La,Ge-codoped polar orthorhombic (Pca2_1) HfO2 with La on 12.5% and Ge on 6.25% of the cation sites and compensating vacancies on 3.12% of the O sites, zero pressure, one Hf26La4Ge2O62 SQS by r2SCAN (remark: not checked against measurements; the polar phase is strongly distorted) → a-axis lattice constant 5.345 Å, b-axis length 5.121 Å, unit-cell parameter c 5.116 Å
polar orthorhombic ZrO2 (space group Pca2₁), (001) thin film under +2% biaxial strain by r2SCAN (remark: not checked against measurements) → a-axis lattice constant 5.392 Å, b-axis length 5.173 Å, unit-cell parameter c 5.043 Å
wurtzite GaN doped with 4.17% Er on the cation sites, zero pressure, one Ga46Er2N48 SQS by r2SCAN (remark: not checked against measurements) → a-axis lattice constant 3.208 Å, unit-cell parameter c 5.208 Å
polar orthorhombic (Pca21) ZrO2 with Sc on 6.25% of the cation sites and compensating vacancies on 1.56% of the O sites, (001) film at -1% biaxial strain, one quasi-random Zr30Sc2O63 cell by LDA (remark: not checked against measurements) → a-axis lattice constant 5.149 Å, b-axis length 4.965 Å, unit-cell parameter c 5.077 Å
rutile-phase TiO2 with 1 substitutional Sn on the Ti sublattice per 8-formula-unit supercell, coherent (101) epilayer on MoO2 substrate, SG P1, ideal rutile crystal axes by r2SCAN+rVV10 (remark: not checked against measurements; for one orientation of the dopants) → a-axis lattice constant 4.632 Å, cell length b 4.848 Å, c-axis length 2.956 Å, cell volume per formula unit 33.17 Å3, max(abs(α − 90°), abs(β − 90°), abs(γ − 90°)) 2.2 degrees
Y-Pd-Sn compound YPd2Sn (Fm-3m) by RPBE (remark: the lattice has imaginary phonons at 295 K in one or more functionals) → cell parameter a 6.863 Å; vs lab value: a = 6.702 Å (diffraction)
wurtzite GaN with Mg on 12.5% of the cation sites and compensating vacancies on 4.17% of the N sites, stress-free, one quasi-random Ga42Mg6N46 cell by PBEsol (remark: not checked against measurements) → a-axis lattice constant 3.216 Å, unit-cell parameter c 5.217 Å
lanthanum zirconium antimonide La3ZrSb5 (P63/mcm) by r2SCAN (remark: without dispersion, so weakly bound layers or chains may lie too far apart) → cell parameter a 9.674 Å, c-axis length 6.426 Å; vs lab value: a = 9.574, c = 6.349 Å (single crystal, 213 K, single-crystal X-ray diffraction at -60 degC)
Cu-Hf-In compound Cu2HfIn (Fm-3m) by r2SCAN → cell parameter a 6.3496 Å; vs lab value: a = 6.351 Å (single crystal, single-crystal X-ray diffraction)
Ti-Re compound TiRe (Pm-3m) by RPBE → cell parameter a 3.136 Å; vs lab value: a = 3.118 Å (diffraction)
lutetium nickel boride LuNi4B (P6/mmm) by r2SCAN → cell parameter a 4.8844 Å, c-axis length 6.8639 Å; vs lab value: a = 4.934, c = 6.918 Å (298 K)
wurtzite AlN co-doped with Zn (8.33% of cation sites) and Zr (8.33% of cation sites), (0001) epitaxial film, +3% biaxial strain, alloy modeled by one Al40Zn4Zr4N48 SQS by LDA (remark: not checked against measurements) → a-axis lattice constant 3.241 Å, unit-cell parameter c 4.843 Å